Calculated properties

DFT (PBEsol) predicts that ScTi3O4 (space group Cmmm) has a density of 5.381 g/cm³, a mean distance to the nearest neighbour of 2.129 Å, a lattice constant a of 6.021 Å, a lattice constant b of 8.545 Å, a lattice constant c of 3.030 Å and a mean distance from the O site to its 6 nearest neighbours of 2.136 Å.

PBE+D3(BJ) predicts that ZrMo2O8 (space group P-3m1) (remark: without LO-TO splitting) has a highest zone-center phonon frequency of 986 cm-1.

PET-OMat-S (machine-learned potential) predicts that Co5Ag6Ir (space group P3m1) has a formation energy of 0.31 eV/atom.

DFT (PBEsol) gives LuAlHfO5 (space group Amm2) a formation energy of -3.34 eV/atom.

GW (G0W0 from PBE) gives h-BN (space group P63/mmc) a computed smallest direct gap of 5.111 eV. In experiments on BN (hexagonal layered, P63/mmc), the smallest direct gap is 6.36 eV (film, 300 K, photocurrent excitation spectroscopy).

DFT (PBE) gives YInAlN3 (space group Imm2) a hole mass (harmonic mean over directions) of 0.425 m_e.

rev-vdW-DF2 predicts that Ge2O3H2 (space group R-3) (+2.25% [11-20]/[1-100] shear strain) has a mean electron effective mass of 1.05 m_e.

PBE+D3(BJ) gives Nb2WMoSe8 (space group Imm2) a longest distance from W to its first shell of neighbours of 2.546 Å.

DFT (PBE) gives SnSiO4 (space group P2) (-0.75% uniaxial deformation along [010]) (remark: doubtful) a hole mass (harmonic mean over directions) of 5.725 m_e.

DFT (PBE) gives LuScSi2O7 (space group C2) (remark: doubtful: it includes the strain energy of another functional's geometry) a formation energy of -3.18 eV/atom.

PBE0 predicts that rock-salt PbTe (space group Fm-3m) has a computed band gap of 1.49 eV. Experiment gives it a band gap of 0.32 eV (direct).

r2SCAN meta-GGA predicts that InAl5P2As4 (space group Pmm2) (+2.4% biaxial strain in the (010) plane) has a mean electron effective mass of 0.32 m_e.

vdW-DF gives AgTaO3 (space group R-3c) a mean electron effective mass of 0.45 m_e.

DFT-LDA gives CaCd3Zn2S6 (space group P3m1) a mean electron effective mass of 0.16 m_e.

DFT (PBEsol) gives Ag2InGe (space group Fm-3m) a volume of 18.9 Å³/atom.

r2SCAN meta-GGA gives HfTaSe4 (space group P2/m) a density of states within about 0.2 eV of the Fermi level of 0.331 states/eV per atom.